Computed values

- AuReNb6 (Pm-3, no. 200), (1 1 1) face: DFT-r2SCAN work function 3.8 eV
- L12 Pt3Cu (Pm-3m): r²SCAN+rVV10 net moment 0.0 μB/atom
- AlGaSe3 (Cc, no. 9): r²SCAN+rVV10 energy of formation -0.8 eV/atom
- NbNa3O4 (C2/m, no. 12), (1 3 0) face: r²SCAN+rVV10 surface energy 1.0 J/m2
- MoB (I41/amd): DFT-r2SCAN volume 10 Å³/atom; vs measured: volume 10.23 Å³/atom (diffraction)
- Hf8Sc24N32Br (Cm, no. 8), spin-restricted: DFT-r2SCAN density 6.66 g/cm³, cohesive energy 6.67 eV/atom, states at Fermi level 0.174 per eV per atom
- ordered Hf0.5Zr0.5W2 (F-43m, no. 216): DFT-r2SCAN elongation of the equilibrium shape 1, flatness of the equilibrium shape 1, mean surface energy of the equilibrium shape 3.22 J/m², formation energy of a 5 nm particle 0.301 eV per atom, sphericity of the equilibrium shape 0.98
- Li4Pr3Sn4 (Immm): DFT-r2SCAN (remark: 4f moments left out) net moment 0.0 μB/atom
- Zn2Ir2B (Cmcm, no. 63): DFT-r2SCAN calculated band gap 0.0 eV
- Mn7GeN2 (P4/mmm, no. 123), (0 0 1) face: RPBE adsorption energy of H by RPBE -0.08 eV
- Zn6Gd2Ge3 (P-62m, no. 189): DFT-r2SCAN net moment 0.0 μB/atom
- HgCdTeSe (I212121): DFT-HSE06 calculated least direct gap 0.64 eV, calculated band gap with spin-orbit coupling 0.42 eV
- Si5O25P6 (R-3, no. 148), (10-10) face: DFT-r2SCAN (remark: perhaps lowered by a distortion) surface energy 1.3 J/m2
- LiCa7Zr8B16O48 (P1, no. 1): PBE0 (remark: the magnetic order is undecided) largest atomic moment 0.47 μB, magnetisation 0.01 T
- Fe3Co4Si (I-4m2): DFT-r2SCAN energy of formation -0.2 eV/atom
- La3SbO7 (Cmcm, no. 63), (2 2 1) face: DFT-r2SCAN surface energy 1.3 J/m2
- Ag3Gd2CsTe5 (Cmcm, no. 63): DFT-r2SCAN volume 32 Å³/atom; vs measured: volume 31.20 Å³/atom (293 K, diffraction)
- Fe15WP64 (P1, no. 1): DFT-HSE06 calculated band gap 1.0 eV
- Mo5Ta7 (Cmmm, no. 65): DFT-r2SCAN density 14.29 g/cm³, energy above competing phases 59 meV/atom, cohesive energy 7.11 eV/atom, states at Fermi level 0.77 per eV per atom
- Sc2SrO2 (I4/mmm, no. 139): r²SCAN+rVV10 energy of formation -2.5 eV/atom
- Sn4Cu15 (I-43d, no. 220), (1 1 0) face: DFT-r2SCAN surface energy 1.2 J/m2
- Gd2Mo3O12 (Pba2): DFT-r2SCAN (remark: the magnetic order is undecided) net moment 0.0 μB/atom
- half-Heusler LiGaSn (F-43m): DFT-r2SCAN net moment 0.0 μB/atom
- AlCuPu (Imma, no. 74): DFT-r2SCAN volume 18 Å³/atom
- LiCd2InTe4 (I-42m), (102) surface: r²SCAN+rVV10 ionization energy 5.6 eV
- Mg5Te4Se (P3m1): r²SCAN+rVV10 flatness of the equilibrium shape 1, mean surface energy of the equilibrium shape 0.54 J/m²
- GaCuPd3 (Cmmm, no. 65): DFT-r2SCAN energy of formation -0.4 eV/atom
- SnMnCu2Te4 (I-42m, no. 121): r²SCAN+rVV10 energy of formation -0.2 eV/atom
- CaC12 (P6/mmm, no. 191): r²SCAN+rVV10 shear modulus 104 GPa, Young's modulus 254 GPa
- CaSr2I6 (P4_2/mnm, no. 136): DFT-HSE06 net moment 0.0 μB/atom
- Ni2TaTe3 (P2_1/m, no. 11): r²SCAN+rVV10 density 8.28 g/cm³, energy above competing phases 2 meV/atom, cohesive energy 4.66 eV/atom, states at Fermi level 0.38 per eV per atom
- NbHfB2 (Amm2, no. 38): r²SCAN+rVV10 volume 12 Å³/atom